Simulation summary

formula & space group & functional & remark & top zone-centre optical mode [cm-1] & lab value \\
\hline
MnSe & Fm3̄m, no. 225 & r2SCAN & without LO-TO splitting & 128 & - \\
Ge₂HfZrO₆ & R3m, no. 160 & SevenNet-0 (machine-learned potential) & without LO-TO splitting & 739 & - \\
RbBC₇ & Amm2, no. 38 & PET-OMAD-S (machine-learned potential) & without LO-TO splitting & 1475 & - \\
IrAgRuAl9 & P4mm & MACE-MPA-0 (machine-learned potential) & without LO-TO splitting & 326 & - \\
ScIn₄SbAs₅N & P3m1, no. 156 & PET-OMat-S (machine-learned potential) & without LO-TO splitting & 555 & - \\
rock-salt InAs & Fm-3m & PBE & without LO-TO splitting & 108 & InAs (F-43m): highest zone-centre phonon 216.3 cm⁻¹ (Raman line scan) \\
NiV₂ & Fm3̄m, no. 225 & MEAM (force field) & without LO-TO splitting & 299 & - \\
Sn₂Si₂CGe₃ & Cmm2, no. 35 & SevenNet-l3i5 (machine-learned potential) & without LO-TO splitting & 729 & - \\